DFT results

Ca7O2Tl3 (Cmmm), (1 1 0) slab
functional: r2SCAN+rVV10
work function: 2.8 eV

BCu2S3 (Cmc21), (1 0 0) slab
functional: DFT (r2SCAN)
work function: 5.5 eV

L12 MnPt3 (Pm-3m), (1 1 1) slab
functional: DFT (r2SCAN)
work function: 5.1 eV

Cu4Rh (R-3m), (01-18) slab
functional: DFT (r2SCAN)
work function: 4.7 eV

BaIn6Ir (Immm), (1 2 1) slab
functional: DFT (r2SCAN)
work function: 3.7 eV

B4GdZr (P6/mmm), (0001) slab
functional: DFT (r2SCAN)
work function: 3.2 eV

BaFe2As2 (I4/mmm), (103) surface
functional: DFT (r2SCAN)
work function: 3.5 eV
measured: BaFe2As2 (122-type iron arsenide, I4/mmm): work function 1.8 eV ((001) face, photoemission spectroscopy)

pyrite-type RhTe2, (1 0 0) slab
functional: DFT (r2SCAN)
work function: 4.6 eV

AgSb2Y (P4/nmm), (1 1 3) slab
functional: DFT (r2SCAN)
work function: 4.2 eV

La4CoSn (C2/m), (11-1) surface
functional: DFT (r2SCAN)
work function: 2.5 eV

OSb3Zr5 (P63/mcm), (10-12) slab
functional: DFT (r2SCAN)
work function: 3.6 eV

Hg6Th (P4/mmm), (0 0 1) slab
functional: DFT (r2SCAN)
work function: 3.7 eV